Simulation summary

[HSE06] RuCoNiCu2Al5 [Amm2], -2.4% strain applied along the [001] axis: magnetic moment = 0.07 μB/atom
[r²SCAN+SOC] TiNb4 [C2/m]: density of states within about 0.2 eV of the Fermi level = 1.350 states/eV per atom
[r2SCAN] PbSn2ZnS4 [P2/m]: volume = 23.1 Å³/atom
[LDA] MnAl2Ga [P63/mmc], spins parallel: density of states within about 0.4 eV of the Fermi level = 0.826 states/eV per atom, spin polarisation near the Fermi level = -41.97 %, largest spin moment on one atom = 0.889 μB
[HSE06] VRhPtPd [P4mm]: density of states within about 0.4 eV of the Fermi level = 0.625 states/eV per atom
[PBEsol] orthorhombic MgSiN2 [Pna21]: volume = 10.7 Å³/atom
[rev-vdW-DF2] Zr3S2Se2Te2 [P3m1], ordering with P3m1 symmetry, 16% of pairs unlike (remark: doubtful: a label or description may not fit the structure that was computed): calculated band gap = 0.00 eV
[GW (G0W0 from r²SCAN)] La6SbPO6 [Cm]: calculated band gap = 1.82 eV
[HSE06] LiAgAlInS4 [I-4]: formation energy = -1.00 eV/atom
[HSE06] Sc2O3 [Pbcn]: volume = 11.3 Å³/atom [measured: Sc2O3 (Ia-3): volume = 11.80 Å³/atom (diffraction)]
[PBEsol] Y2AsSb [P3m1], at 3 GPa: volume = 25.6 Å³/atom
[GLLB-SC] LiAgB2S4 [I-4]: hole mass (harmonic mean over directions) = 1.163 m_e
[HSE12] Sr2CoTaO6 [Fm-3m]: onset of strong absorption (10 per μm) = 5.278 eV, reflectance at 589 nm = 12.67 %, refractive index at 589 nm = 2.105, extinction coefficient at 589 nm = 0.000, refractive index at 193 nm = 2.646, extinction coefficient at 193 nm = 0.509
[MS-B86bl] WTlF6 [R-3]: volume = 27.4 Å³/atom
[r2SCAN] Ti3Co5 [P4/mmm]: formation energy = -0.32 eV/atom
[MACE-MPA-0 (machine-learned potential)] CaCuPH [P6_3mc]: formation energy = -0.57 eV/atom
[r2SCAN] InB3PBi3 [Pmm2]: formation energy = 0.54 eV/atom
[PET-OMat-S+D3(BJ) (machine-learned potential)] C2H7ClN4O5 [P2_1/c], under an applied pressure of 6 GPa: volume = 7.9 Å³/atom
[r2SCAN] Na4CdAs2 [R-3m]: formation energy = -0.52 eV/atom
[PBEsol+DMFT] Mn2Ag2AsS6 [C2/m], C2/m order with 56% unlike pairs (remark: doubtful: the cells may differ in a second way, such as a distortion that only some of them made, so their differences needn't come from the stated change): largest lasting moment of a d shell in the paramagnet = 2.988 μB, largest instantaneous moment of a d shell = 3.265 μB
[MVS] LaCmBr3Cl3 [P-6], +3% strain along the [11-20] axis, no transverse cell relaxation: largest spin moment on one atom = 6.583 μB
[rev-vdW-DF2] CO2 [P4_2/mnm]: median energy of the optical transitions = 8.914 eV
[SevenNet-l3i5 (machine-learned potential)] Pt2AuCu2Pd3 [C2/m], +3.6% strain along the [010] axis, no transverse cell relaxation: energy relative to the unstrained cell = 11.44 meV/atom, uniaxial stress, positive in tension = 6.555 GPa
[HISS] Ta6NiAs2 [P-62m]: density of states within about 0.2 eV of the Fermi level = 0.549 states/eV per atom